PBEsol run on tetragonal Mg2P4PbSi (I-4) finished: volume = 23.4 Å³/atom
r2SCAN+D4 run on CsCl2 (I4/mmm), neutral Cl vacancy (6-fold site), 30-atom cell, Cl-rich finished: formation energy = 1.12 eV
rigid-ion Morse (force field) run on rhombohedral O3SiSr (R-3m) finished: elastic constant C44 = 47.52 GPa, highest zone-centre vibration of the computed cell = 947.8 cm⁻¹, Poisson's ratio (Hill average) = 0.298, longitudinal speed of sound in a polycrystal = 7.135 km/s, transverse speed of sound in a polycrystal = 3.828 km/s, elastic Debye temperature = 566.0 K
HSEsol run on orthorhombic TeZn (Pmmn), (010) facet, 13.2 Å film finished: calculated smallest direct gap = 2.361 eV; vs experiment: bulk TeZn (F-43m): band gap 2.3 eV (300 K)
N12 run on hexagonal PoTi (P63/mmc), (10-10) facet, 12.9 Å film (remark: doubtful: it includes the strain energy of another functional's geometry) finished: surface energy = 0.28 J/m2
r2SCAN run on O2Ti-II (Pbcn), As_O, 1 in 32 (remark: doubtful: a label or description may not fit the structure that was computed) finished: mean distance from the doped site to its 3 nearest neighbours = 2.253 Å
HSEsol run on vacancy-ordered double perovskite I6PdRb2, (111) facet, 12.8 Å film finished: calculated smallest direct gap = 0.840 eV
PET-OMat-S (machine-learned potential) run on monoclinic ordered Pb2CdS1.5Se1.5 (C2/m) (remark: without LO-TO splitting) finished: highest zone-center phonon frequency = 199 cm-1
PBEsol run on triclinic ordered Hg0.25Zn0.75Te (P1), Se_Te (site 4 of 4), 1 in 16 finished: calculated widest gap near the Fermi level = 0.504 eV, calculated gap between filled and empty levels = 0.504 eV
HSE06@PBE run on alpha-BeBr2 finished: calculated widest gap near the Fermi level = 6.517 eV, calculated gap between filled and empty levels = 6.517 eV
r2SCAN run on monoclinic In3LaMg3Y2Zn6 (C2) finished: density = 5.824 g/cm³, mean distance to the nearest neighbour = 2.685 Å, lattice constant a = 6.099 Å, lattice constant b = 18.44 Å, lattice constant c = 6.463 Å, β of the conventional cell = 117.9 °
DD-r2SCANH run on LaVO4 (P21/c), Ti substituting for V, 1 in 4 (remark: doubtful) finished: calculated widest gap near the Fermi level = 3.527 eV; vs experiment: undoped LaVO4 (monoclinic monazite, P21/c): band gap 3.5 eV (powder)